{"formula": "B2 AlIr", "sg": "Pm-3m", "xc": "r2SCAN+D4", "heat of formation [eV per atom]": -1.1, "expt.": "formation enthalpy = -185.5 kJ/mol (powder, direct synthesis calorimetry)"}
{"formula": "fluorite thorium dioxide", "xc": "LAK", "volume [Å³ per atom]": 15, "expt.": "volume = 14.63 Å³/atom (diffraction)"}
{"formula": "wurtzite zinc oxide", "xc": "RPBE", "remark": "the highest of several in any direction", "ν_LO(Γ) [cm^-1]": 505, "expt.": "zone-centre LO phonon = 583 cm⁻¹ (wurtzite, E1 (E perpendicular to c))"}
{"formula": "D022 VAl3", "sg": "I4/mmm", "xc": "B3LYP", "volume [Å³ per atom]": 15}
{"formula": "antimony pentoxide", "sg": "C2/c", "xc": "r²SCAN", "volume [Å³ per atom]": 12, "expt.": "volume = 11.37 Å³/atom (diffraction)"}
{"formula": "NaInTe2", "sg": "I4/mcm", "xc": "LAK", "unit-cell parameter a [Å]": 8.581, "lattice parameter c [Å]": 7.398, "expt.": "a = 8.33, c = 7.27 Å"}
{"formula": "MgFe2O4", "sg": "Imma", "xc": "PBE0", "volume [Å³ per atom]": 10, "expt.": "MgFe2O4 (P4122): volume = 9.98 Å³/atom (diffraction)"}
{"formula": "A15 niobium-germanium", "xc": "SCAN", "compressional wave velocity v_p [km s⁻¹]": 5.51, "v_T [km s⁻¹]": 2.59, "Debye temp. [K]": 339, "expt.": "longitudinal speed of sound = 5.78 km/s (300 K), transverse speed of sound = 2.9 km/s (300 K), Debye temperature = 304 K (A15, calorimetric, low-temperature specific heat)"}
{"formula": "Au2Hf", "sg": "I4/mmm", "xc": "GGA-PBEsol", "heat of formation [eV per atom]": -0.6}
{"formula": "As2LiSn2", "sg": "R-3m", "xc": "r2SCAN+rVV10", "unit-cell parameter a [Å]": 3.986, "lattice parameter c [Å]": 25.369}
{"formula": "trirutile cobalt tantalate", "xc": "revPBE", "unit-cell parameter a [Å]": 4.835, "lattice parameter c [Å]": 9.171, "expt.": "a = 4.74, c = 9.18 Å (tetragonal, FeTa2O6 type)"}
{"formula": "wurtzite cadmium sulfide", "sg": "P63mc", "xc": "r2SCAN+D4", "unit-cell parameter a [Å]": 4.149, "lattice parameter c [Å]": 6.737, "expt.": "a = 4.13, c = 6.69 Å (wurtzite)"}